Computed values

4H-Si; GW (G₀W₀@PBE); theoretical band gap: 1.10 eV; vs experiment: Si (phase not stated): band gap 1.12 eV (298 K, indirect, bulk)
wurtzite SiC, +2% equibiaxial strain in (0001); PET-OMAD-S (machine-learned potential); volume: 10.7 Å³/atom; vs experiment: unstrained SiC (P63mc): volume 10.34 Å³/atom (diffraction)
MgInAlO<sub>4</sub> (space group No. 160); PBE; lowest optical phonon at the zone centre (negative if imaginary): 117.7 cm⁻¹
Pb2TiSnO6 (space group Pmm2), at 8 GPa; MACE-MPA-0 (machine-learned potential); volume: 12.9 Å³/atom
CaBi2O4 (space group Imma); PBE0@PBE; theoretical band gap: 3.18 eV
Pb<sub>2</sub>BiTaO<sub>6</sub> (space group No. 38), -1% equibiaxial strain in (001); PBEsol; lattice constant a: 7.986 Å; lattice constant b: 6.267 Å; lattice constant c: 6.635 Å; density: 9.004 g/cm³; mean distance to the nearest neighbour: 2.064 Å; shortest distance from Ta to its first shell of neighbours: 1.848 Å
InAl2GaSe6 (space group R3); MACE-MPA-0 (machine-learned potential); elastic constant C44: 16.55 GPa; Poisson's ratio (Hill average): 0.346; longitudinal speed of sound in a polycrystal: 4.184 km/s; transverse speed of sound in a polycrystal: 2.030 km/s; elastic Debye temperature: 240.7 K
CrFeCuIn (space group No. 99), under an applied pressure of 2 GPa; PBEsol (remark: not the ground state); lattice constant a: 3.105 Å; lattice constant c: 5.735 Å; density: 8.598 g/cm³; mean distance to the nearest neighbour: 2.539 Å; shortest distance from Cu to its first shell of neighbours: 2.510 Å; longest distance from Cu to its first shell of neighbours: 3.105 Å
NaMnP (space group No. 129), -0.5% equibiaxial strain in (100); PBEsol; volume: 16.0 Å³/atom
TiO<sub>2</sub>(B) (space group No. 12); GFN1-xTB (tight binding) (remark: doubtful); hole mass (harmonic mean over directions): 3.055 m_e; vs experiment: TiO2 (anatase, I41/amd): hole mass 0.8 m_e (298 K)
Zr<sub>2</sub>S<sub>3</sub>Se (space group No. 164); PBE+D3(BJ); hole mass (harmonic mean over directions): 0.291 m_e
GaSb (space group No. 186), lattice fixed to that of InSb; PBE+D3 (remark: doubtful: the pseudopotential, basis or grid may have caused an error); lowest optical phonon at the zone centre (negative if imaginary): 79.83 cm⁻¹
SrPbTiSnO<sub>6</sub> (space group No. 25); RPBE; hole mass (harmonic mean over directions): 0.646 m_e
MnFePtCo<sub>5</sub> (space group No. 47), under uniaxial strain of -3.6% in the [001] direction; PBEsol; volume: 11.1 Å³/atom
HfZrTi2O8 (space group Pm), +0.8% biaxial strain in the (001) plane; PBE+U; theoretical smallest direct gap: 3.653 eV
zinc-blende ZnTe, under an applied pressure of 1 GPa; GW (G₀W₀@PBE); theoretical smallest direct gap: 1.873 eV; vs experiment: ZnTe (F-43m) at ambient pressure: band gap 2.39 eV (2 K)
In<sub>5</sub>AlN<sub>6</sub> (space group No. 156); PET-MAD-S 1.6 (machine-learned potential); volume: 14.7 Å³/atom
Mg<sub>2</sub>CdHg<sub>3</sub>O<sub>6</sub> (space group No. 146), under biaxial strain of +2% in the (0001) plane, other dimensions fixed; HSE06+D3(BJ); theoretical band gap: 0.68 eV
MoVS<sub>2</sub>Te<sub>2</sub> (space group No. 156); LDA; theoretical band gap: 0.00 eV
Hf2ZrNbSe8 (space group P-3m1); PBE; density of states within about 0.4 eV of the Fermi level: 0.261 states/eV per atom
LaYAl<sub>2</sub>O<sub>6</sub> (space group No. 121), under uniaxial strain of -0.8% in the [100] direction; PBEsol; volume: 10.4 Å³/atom
NbMoAl10 (space group R-3), -3% uniaxial strain along [0001], other dimensions held; PBEsol; mean distance to the nearest neighbour: 2.664 Å; shortest distance from Al to its first shell of neighbours: 2.657 Å; longest distance from Al to its first shell of neighbours: 2.960 Å
L10 TiAl; PW91; density of states within about 0.2 eV of the Fermi level: 0.905 states/eV per atom; mean Fermi velocity: 3.659 10⁵ m/s
HfMoO5 (space group C2/m), -2.4% uniaxial strain along [100]; PBEsol; volume: 14.2 Å³/atom
Na4AuCoO5 (space group Cmcm); PBE+U; lattice constant a: 9.593 Å; lattice constant b: 5.853 Å; lattice constant c: 10.59 Å
PbCdBr<sub>4</sub>, 2D sheet, biaxial in-plane strain ε = -0.5%; PBE; mean electron mass: 0.53 m_e
CrNbO<sub>4</sub> (space group No. 119), +0.5% equibiaxial strain in (110); r2SCAN+rVV10; net moment: 0.50 μB/atom
Si2GeO6 (space group C2), +2.4% biaxial strain in the (001) plane, other dimensions held; vdW-DF-C09; mean electron mass: 0.63 m_e
TaNb<sub>2</sub>P<sub>3</sub> (space group No. 12); WC (remark: doubtful: it includes the strain energy of another functional's geometry); energy of formation: -0.66 eV/atom
BaSrAu<sub>10</sub> (space group No. 191), under uniaxial strain of +0.8% in the [0001] direction; PET-MAD-S 1.6 (machine-learned potential); volume: 21.9 Å³/atom
Sb<sub>2</sub>Te<sub>3</sub> (space group No. 166); LDA; volume: 30.5 Å³/atom; vs experiment: volume 31.24 Å³/atom (diffraction)
MgCl<sub>2</sub> (space group No. 136), -2% equibiaxial strain in (001); PBE; mean electron mass: 0.37 m_e